Simulation summary

## monoclinic Al2Cs2P2S (space group C2/m)
LDA results
volume per atom: 26.4 Å3/atom

## Sr2SnTe3Se (space group Ama2)
MACE-MPA-0 (machine-learned potential) results
volume per atom: 36.4 Å3/atom

## monoclinic CrLi2OF5 (space group Cm)
PET-OMat-S (machine-learned potential) results
volume per atom: 11.8 Å3/atom

## Cr8MgGa (space group P-1)
HSE06 results
volume per atom: 11.9 Å3/atom

## HgAuBi2As2 (space group Pm)
optB86b-vdW results
volume per atom: 25.2 Å3/atom

## trigonal AlGa2P3 (space group P3m1)
PBEsol results
volume per atom: 20.2 Å3/atom

## Cd3Zn2Se2Te3 (space group R3m), -1.5% biaxial strain in the (0001) plane
r2SCAN results
volume per atom: 29.4 Å3/atom

## orthorhombic Al3InP3As (space group Amm2), under 2 GPa pressure
GFN1-xTB (tight binding) results
volume per atom: 22.0 Å3/atom

## cubic AlAg7 (space group Fm-3m)
vdW-DF3-opt1 results
volume per atom: 16.7 Å3/atom

## monoclinic InFeAg2O4 (space group C2/m)
PBEsol results
volume per atom: 13.3 Å3/atom

## TiBiS2 (space group P-6m2)
PET-OMat-S (machine-learned potential) results
volume per atom: 22.0 Å3/atom

## ZnAl2SeS3 (space group Cm)
PBEsol results
volume per atom: 20.9 Å3/atom

## Sr2SeTe (space group R-3m)
PBEsol results
volume per atom: 32.8 Å3/atom

## rhombohedral BP (boron monophosphide) (space group R-3m)
PET-OMat-S (machine-learned potential) results
volume per atom: 11.8 Å3/atom
experiment: BP (F-43m): volume 11.77 Å³/atom (diffraction)

## cubic InTa3 (space group Pm-3n)
MS-PBEl results
volume per atom: 18.4 Å3/atom

## Sr2IBr3 (space group P-4m2)
PBEsol results
volume per atom: 34.7 Å3/atom